First-principles data

* monoclinic In4Ga4As7P (No. 6): PET-OMAD-S+D3(BJ) (machine-learned potential) shear modulus (Hill average) 30.04 GPa, Young's modulus (Hill average) 77.97 GPa, highest zone-centre vibration of the computed cell 341.3 cm⁻¹, energy of mixing from InGaAs2 and InGaP2 in the Amm2 structure 2.053 meV/atom, Poisson's ratio (Hill average) 0.298, Vickers hardness (empirical estimate) 4.537 GPa
* cubic MgCd2Pr (No. 225): MACE-MPA-0 (machine-learned potential) shear modulus (Hill average) 23.18 GPa, Young's modulus (Hill average) 59.60 GPa, elastic constant C11 69.31 GPa, elastic constant C12 34.84 GPa, elastic constant C44 28.27 GPa, energy of mixing from Mg3Pr and Cd3Pr in the Fm-3m structure -85.20 meV/atom
* trigonal TaNbCN (No. 156): PET-OMAD-S (machine-learned potential) shear modulus (Hill average) 172.1 GPa, Young's modulus (Hill average) 434.7 GPa, elastic constant C11 555.5 GPa, elastic constant C12 201.4 GPa, elastic constant C13 166.6 GPa, elastic constant C33 575.8 GPa
* monoclinic In2GaAlAs4 (No. 8): PET-OMAD-S (machine-learned potential) shear modulus (Hill average) 29.01 GPa, Young's modulus (Hill average) 74.74 GPa, Poisson's ratio (Hill average) 0.288, Vickers hardness (empirical estimate) 4.381 GPa, longitudinal speed of sound in a polycrystal 4.363 km/s, transverse speed of sound in a polycrystal 2.381 km/s
* tetragonal Li3Cl2I (No. 139): DFT (LDA) shear modulus (Hill average) 21.09 GPa, Young's modulus (Hill average) 51.96 GPa, Poisson's ratio (Hill average) 0.232, longitudinal speed of sound in a polycrystal 4.373 km/s, transverse speed of sound in a polycrystal 2.584 km/s, elastic Debye temperature 318.6 K
* orthorhombic Cd3ZnS4 (No. 25): DFT-PBE shear modulus (Hill average) 20.31 GPa, Young's modulus (Hill average) 54.42 GPa
* orthorhombic Cd2Zn2SeS3 (No. 42): Stillinger-Weber (force field) shear modulus (Hill average) 35.24 GPa, Young's modulus (Hill average) 90.35 GPa, highest zone-centre vibration of the computed cell 436.3 cm⁻¹, energy of mixing from CdZnS2 and CdZnSe2 in the P-4m2 structure 6.557 meV/atom
* Zn6SeS2Te3 (P31m): Stillinger-Weber (force field) shear modulus (Hill average) 35.31 GPa, Young's modulus (Hill average) 93.65 GPa, highest zone-centre vibration of the computed cell 412.0 cm⁻¹, energy of mixing from Zn2SeTe and Zn2STe in the P3m1 structure -1.332 meV/atom
* CaSnO3 (R-3): DFT-PBEsol shear modulus (Hill average) 56.77 GPa, Young's modulus (Hill average) 147.2 GPa, elastic constant C11 226.8 GPa, elastic constant C12 108.7 GPa, elastic constant C13 69.49 GPa, elastic constant C33 163.9 GPa [measured: CaSnO3 (Pnma): shear modulus 89.3 GPa (powder, ultrasonic interferometry)]
* tetragonal SrCa2La (No. 123): PET-OMAD-S (machine-learned potential) shear modulus (Hill average) 13.84 GPa, Young's modulus (Hill average) 33.08 GPa, energy of mixing from SrCa and CaLa in the Pm-3m structure 46.90 meV/atom
* NaBiSSe (R3m): PET-OMat-S (machine-learned potential) shear modulus (Hill average) 22.26 GPa, Young's modulus (Hill average) 55.78 GPa, elastic constant C11 76.66 GPa, elastic constant C12 23.12 GPa, elastic constant C13 21.79 GPa, elastic constant C33 55.64 GPa
* orthorhombic Ta2VW3 (No. 65): PET-MAD-S 1.6 (machine-learned potential) shear modulus (Hill average) 79.33 GPa, Young's modulus (Hill average) 209.7 GPa
* zinc-blende HgSe (No. 216): DFT-PBE shear modulus (Hill average) 13.91 GPa, Young's modulus (Hill average) 37.63 GPa, elastic constant C11 52.62 GPa, elastic constant C12 37.71 GPa, elastic constant C44 21.09 GPa, Poisson's ratio (Hill average) 0.353 [measured: shear modulus 14.8 GPa (isotropic average of measured elastic constants), C11 69 GPa (0 K, 10 MHz ultrasonic pulse-echo), C12 46.4 GPa (ultrasonic), C44 22.7 GPa (ultrasonic wave velocities), Poisson's ratio 0.361 (isotropic average of measured elastic constants)]
* tetragonal ZnCdS2 (No. 115): PET-OMAD-S+D3(BJ) (machine-learned potential) shear modulus (Hill average) 23.33 GPa, Young's modulus (Hill average) 63.21 GPa, energy of mixing from ZnS and CdS in the F-43m structure 14.04 meV/atom, Poisson's ratio (Hill average) 0.355, longitudinal speed of sound in a polycrystal 4.681 km/s, transverse speed of sound in a polycrystal 2.220 km/s
* cubic YScF6 (No. 225): PET-MAD-S 1.6 (machine-learned potential) shear modulus (Hill average) 34.71 GPa, Young's modulus (Hill average) 91.80 GPa, highest zone-centre vibration of the computed cell 618.1 cm⁻¹, Poisson's ratio (Hill average) 0.322
* cubic Si3Ge5 (No. 215): AM05 shear modulus (Hill average) 54.57 GPa, Young's modulus (Hill average) 132.2 GPa, energy of mixing from Si and Ge in the Fd-3m structure 22.48 meV/atom, Poisson's ratio (Hill average) 0.212, Vickers hardness (empirical estimate) 8.239 GPa, longitudinal speed of sound in a polycrystal 5.933 km/s
* In2Ga2STe3 (P3m1): SevenNet-l3i5+D3(BJ) (machine-learned potential) shear modulus (Hill average) 10.67 GPa, Young's modulus (Hill average) 28.53 GPa, elastic constant C11 59.06 GPa, elastic constant C12 30.39 GPa, elastic constant C13 17.22 GPa, elastic constant C33 32.80 GPa
* orthorhombic In2Al3As5 (No. 44): PET-OMAD-S+D3(BJ) (machine-learned potential) shear modulus (Hill average) 29.99 GPa, Young's modulus (Hill average) 78.20 GPa, Poisson's ratio (Hill average) 0.304, Vickers hardness (empirical estimate) 4.529 GPa, longitudinal speed of sound in a polycrystal 4.747 km/s, transverse speed of sound in a polycrystal 2.521 km/s
* orthorhombic Y2Re4SiGeC2 (No. 38): MACE-MPA-0 (machine-learned potential) shear modulus (Hill average) 55.26 GPa, Young's modulus (Hill average) 150.1 GPa, highest zone-centre vibration of the computed cell 854.2 cm⁻¹, Poisson's ratio (Hill average) 0.358, longitudinal speed of sound in a polycrystal 4.787 km/s, transverse speed of sound in a polycrystal 2.252 km/s
* Hf4Zr6AlVN12 (C2): SevenNet-0 (machine-learned potential) shear modulus (Hill average) 90.90 GPa, Young's modulus (Hill average) 244.1 GPa, highest zone-centre vibration of the computed cell 550.5 cm⁻¹, energy of mixing from Hf2Zr3VN6 and Hf2Zr3AlN6 in the C2 structure 3.350 meV/atom, Poisson's ratio (Hill average) 0.343, longitudinal speed of sound in a polycrystal 6.509 km/s
* trigonal Ba3SnRu2O9 (No. 164): SevenNet-0 (machine-learned potential) shear modulus (Hill average) 61.38 GPa, Young's modulus (Hill average) 160.2 GPa, highest zone-centre vibration of the computed cell 678.1 cm⁻¹, energy of mixing from BaSnO3 and BaRuO3 in the Pm-3m structure 20.60 meV/atom
* tetragonal Cs2PbCdBr5Cl (No. 123): PET-OMat-S (machine-learned potential) shear modulus (Hill average) 9.11 GPa, Young's modulus (Hill average) 24.05 GPa, elastic constant C11 34.50 GPa, elastic constant C12 22.68 GPa, elastic constant C13 10.43 GPa, elastic constant C33 43.81 GPa
* cubic V4ON3 (No. 221): PET-MAD-S 1.6 (machine-learned potential) shear modulus (Hill average) 69.73 GPa, Young's modulus (Hill average) 193.4 GPa, highest zone-centre vibration of the computed cell 495.4 cm⁻¹, energy of mixing from VO and VN in the Fm-3m structure -4.431 meV/atom, Poisson's ratio (Hill average) 0.387, longitudinal speed of sound in a polycrystal 7.787 km/s
* monoclinic Hg4S2SeTe (No. 8): Stillinger-Weber (force field) shear modulus (Hill average) 19.04 GPa, Young's modulus (Hill average) 51.28 GPa, Poisson's ratio (Hill average) 0.347, longitudinal speed of sound in a polycrystal 3.182 km/s, transverse speed of sound in a polycrystal 1.540 km/s, elastic Debye temperature 170.2 K